{"formula": "Li2AuSn", "sg": "F-43m", "xc": "LDA", "N(E) within ~0.2 eV of EF [states/eV per atom]": 0.242, "mean Fermi velocity ⟨vF⟩ [10⁵ m/s]": 10.81}
{"formula": "cadmium tin diphosphide", "sg": "R3m", "case": "-1.6% uniaxial deformation along [11̄00]", "xc": "LDA", "N(E) within ~0.2 eV of EF [states/eV per atom]": 0.138, "strain energy per atom [meV/atom]": 0.908, "applied uniaxial stress (σ > 0 for tension) [GPa]": -0.776}
{"formula": "Hf₂TiMoC₄", "sg": "C2/m", "xc": "WC", "N(E) within ~0.2 eV of EF [states/eV per atom]": 0.350}
{"formula": "SnSTe", "case": "nanosheet, same cell size and shape as MoSTe", "xc": "GGA-PBE", "N(E) within ~0.2 eV of EF [states/eV per atom]": 0.897}
{"formula": "dipalladium silicide", "sg": "I4/mmm", "xc": "PW91", "N(E) within ~0.2 eV of EF [states/eV per atom]": 0.422, "mean Fermi velocity ⟨vF⟩ [10⁵ m/s]": 7.134, "directionally averaged bare plasma frequency [eV]": 6.772, "basal-plane Drude plasma energy ħω_p [eV]": 5.934, "c-axis unscreened plasma energy [eV]": 8.195, "ρ × λ (directional average) [10⁻¹⁶ Ω m²]": 10.19, "observed": "Pd2Si (P-62m): plasma energy 2.8 eV (Drude fit to optical constants)"}
{"formula": "HfMoS₃Te", "sg": "P3m1", "case": "biaxial ε∥ = -1%, (0001) plane", "xc": "rev-vdW-DF2", "N(E) within ~0.2 eV of EF [states/eV per atom]": 0.263, "strain energy per atom [meV/atom]": 2.776, "mean biaxial stress (tension positive) [GPa]": -2.043}
{"formula": "WC-type molybdenum mononitride", "case": "biaxial ε∥ = -1.5%, (0001) plane", "xc": "GGA-PBE", "N(E) within ~0.2 eV of EF [states/eV per atom]": 0.552, "mean Fermi velocity ⟨vF⟩ [10⁵ m/s]": 6.346, "strain energy per atom [meV/atom]": 9.139, "mean biaxial stress (tension positive) [GPa]": -10.00}
{"formula": "CoPt3Si4", "sg": "Pm", "case": "+3% shear strain between [010] and [001]", "xc": "r²SCAN", "N(E) within ~0.2 eV of EF [states/eV per atom]": 0.248}